Calculated properties

Compound & Space group & System & expt. & Functional & Result \\
\hline
BeAl$_{4}$B$_{2}$O$_{10}$ & Pc & - & - & DFT-HSE06 & computed lowest direct bandgap 8.16 eV \\
Ba$_{3}$PbZrS$_{6}$ & R-3c & - & - & DFT-r2SCAN & ΔE$_{f}$ -2.01 eV per atom \\
K$_{2}$YF$_{5}$ & Cmcm & - & K2YF5 (Pnma): volume = 16.20 Å³/atom (293 K, diffraction) & DFT-r2SCAN & mean atomic volume 22.0 Å3/atom \\
Ti6O11 & C2/m & - & Ti6O11 (P-1): formation enthalpy = -5248.1 kJ/mol (298 K) & DFT-r2SCAN & ΔE$_{f}$ -3.27 eV per atom \\
Pt2Ga3Ge & Pn-3m & interstitial H & - & DFT-r2SCAN & binding energy (BE) of one additional H atom -0.85 eV; effective volume of one added hydrogen atom 6.6 Å^3; M$_{tot}$(host cell + one H atom) − M$_{tot}$(host cell) 0.00 μB \\
V2C & P-3m1 & (01-13) surface & - & DFT-r2SCAN & vacuum work function 4.05 eV \\
Li$_{2}$Zr$_{4}$O$_{3}$ & R-3m & - & - & DFT-r2SCAN & ΔE$_{f}$ -1.91 eV per atom \\
Be$_{2}$SnSiP$_{4}$ & I-4 & - & - & DFT-HSE06 & computed band-gap energy 1.63 eV \\